DFT results

With DFT-LDA, we obtain for Cs4TaNb3N8 in P-4 (remark: doubtful: it includes the strain energy of another functional's geometry) an energy of formation of -1.11 eV per atom.
With MACE-MPA-0 (machine-learned potential), we obtain for orthorhombic Ni₆PdCo₂Fe₃ in Pmm2, No. 25 (remark: without LO-TO splitting) a top optical phonon of 252 cm⁻¹.
Experimentally, WSe2 (P-6m2) has an optical gap of 1.74 eV (film, 1 layer, 0 K, photoluminescence of the neutral exciton). Calculations on hexagonal WSe₂ in P-6m2, No. 187 (P = 8 GPa) with rev-vdW-DF2 yield a calculated band gap of 0.93 eV.
Calculations on KFeP in P4/nmm (at 1.5 GPa) with HSE06 hybrid DFT yield a volume of 23.0 Å³ per atom.
Calculations on trigonal Ga₃NP₂ in P3m1, No. 156 with DFT (PBEsol) yield an elastic constant C44 of 50.09 GPa, a Poisson's ratio (Hill average) of 0.275, a Vickers hardness (empirical estimate) of 7.926 GPa, a longitudinal speed of sound in a polycrystal of 6.048 km/s, a transverse speed of sound in a polycrystal of 3.372 km/s and an elastic Debye temperature of 433.9 K.
Calculations on titanite-type CaGe2O5 in C2/c (at 16 GPa) with DFT (PBEsol) yield an onset of strong absorption (10 per μm) of 5.000 eV, a reflectance at 589 nm of 11.50 %, a refractive index at 589 nm of 2.026, an extinction coefficient at 589 nm of 0.000, a refractive index at 193 nm of 2.374 and an extinction coefficient at 193 nm of 0.475.
With r2SCAN meta-GGA, we obtain for tetragonal AlFe₇ in I4/mmm, No. 139 ((001) biaxial strain, ε = +3.6%) a volume of 12.3 Å³ per atom.
Calculations on trigonal Sn₃Br₄I₂ in P-3m1, No. 164 (+2% (0001) biaxial strain, out-of-plane dimension fixed) with rev-vdW-DF2 yield a calculated smallest direct gap of 1.873 eV.